crystal  symmetry  system  method  remark  result  lab value
Mg2ZrS4  C2/m  -  MACE-MPA-0 (machine-learned potential)  -  E_form -1.40 eV per atom  -
tetragonal HfInS  P4/nmm  -  HSEsol+SOC  -  density of states within about 0.2 eV of the Fermi energy 0.288 states/eV per atom  -
tetragonal Ag3Pt4Zn  I4/mmm  in the Mg3Pt4Zn lattice  r²SCAN  without LO-TO splitting  highest Γ-point phonon frequency 223 cm^-1  -
tetragonal MnAg2  P4/nmm  in the TiAg2 lattice  PBEsol+SOC  -  density of states within about 0.2 eV of the Fermi energy 0.438 states/eV per atom; largest local magnetic moment (spin contribution) 3.333 Bohr magnetons; max. abs. orbital moment on a single atom 0.003 Bohr magnetons  -
tetragonal NiPtAl2  P4/mmm  under uniaxial strain of +0.8% in the [001] direction  r²SCAN  -  cell length a 4.043 angstrom; lattice parameter c 3.233 angstrom; density 9.669 g/cm3; mean nearest-neighbor separation 2.588 angstrom; shortest Pt–neighbor distance in the first coordination shell 2.588 angstrom; largest Pt–ligand distance in the first coordination shell 3.233 angstrom  -
BiSbF6  Amm2  -  EV93  -  electron effective mass m* 1.07 m₀  -
hexagonal Hf2S  P63/mmc  +1.5% biaxial (0001) strain at constant perpendicular cell length  HSE06  without LO-TO splitting  highest Γ-point phonon frequency 312 cm^-1  -
tetragonal ordered Sn0.1Ge0.9  I-4m2  -  PBEsol  without LO-TO splitting  highest Γ-point phonon frequency 275 cm^-1  -
tetragonal ZrPdGe2  P4/nmm  -  PBEsol  -  bulk modulus 132 GPa  -
orthorhombic V3MoW  Cmcm  -  HSEsol  -  V/N 13.7 A^3/atom  -
paramontroseite VO2  Pnma  +1% biaxial strain in the (001) plane  PBEsol+U  -  computed electronic band gap 0.00 eV  unstrained VO2 (phase not stated): band gap = 0.67 eV (semiconducting state, below transition)
rhombohedral Al2W5  R-3m  -  PET-OMAD-S (machine-learned potential)  -  single-crystal elastic constant C44 47.90 GPa; Hill-averaged Poisson ratio 0.365; longitudinal sound velocity v_l (polycrystalline) 4.568 km/s; transverse acoustic velocity v_T in polycrystalline form 2.103 km/s; Debye characteristic temperature from elastic data 283.6 K  -
monoclinic LuScAl4S8  C2/m  -  TM  -  density of states within about 0.4 eV of the Fermi energy 0.324 states/eV per atom  -
tetragonal Hf2N2O  I4/mmm  -  PBEsol+U  -  computed electronic band gap 1.78 eV  -
L10 CoPt  P4/mmm  -  LAK  -  computed electronic band gap 0.00 eV  CoPt (phase not stated): band gap = 0 eV (metallic, no gap)
2H-SiC  P63mc  +2.4% uniaxial strain along [1-100], other dimensions held  HSE03  -  computed electronic band gap 2.98 eV  unstrained SiC (2H, P63mc): band gap = 3.2 eV
cubic CuAg3Br4  P-43m  -  PBEsol  -  reciprocal of the direction-averaged inverse hole effective mass 0.448 m₀; G_H 5.41 GPa; Young's modulus (Voigt–Reuss–Hill average) 15.53 GPa; highest Γ-point phonon frequency of the simulation cell 158.6 cm^-1; alloy formation enthalpy from the F-43m parent compounds CuBr and AgBr 2.362 meV atom⁻¹; Hill-averaged Poisson ratio 0.436  -
tetragonal Ba2Sr2P2O  I4/mmm  -  GW (G0W0 from r2SCAN)  -  computed electronic band gap 1.49 eV  -
Cd2HgZnTe4  P-4m2  -  Stillinger-Weber (force field)  -  lowest q = 0 optical phonon frequency ν_opt (minus sign if imaginary) 42.34 cm^-1  -
rhombohedral ZnPbF6  R-3  -  HSE06  doubtful: two programs disagree under PBEsol  cell length a 5.433 angstrom  a = 5.21, c = 14.15 Å
tetragonal LuPd2Ga2  I4/mmm  -  r²SCAN  -  density 9.903 g/cm3; mean nearest-neighbor separation 2.600 angstrom; cell length a 4.096 angstrom; lattice parameter c 10.54 angstrom; average of the 5 shortest interatomic distances from the Ga site 2.479 angstrom  -
AlSiCN  P3m1  +3% biaxial strain in the (11-20) plane  PET-OMAD-S+D3(BJ) (machine-learned potential)  -  V/N 10.7 A^3/atom  -
cubic TiCu3  Fm-3m  -  HSE06  -  bulk modulus 140 GPa  -
rhombohedral PdAu2Zn2  R-3m  3 GPa  HSE06  -  lowest q = 0 optical phonon frequency ν_opt (minus sign if imaginary) 99.01 cm^-1  -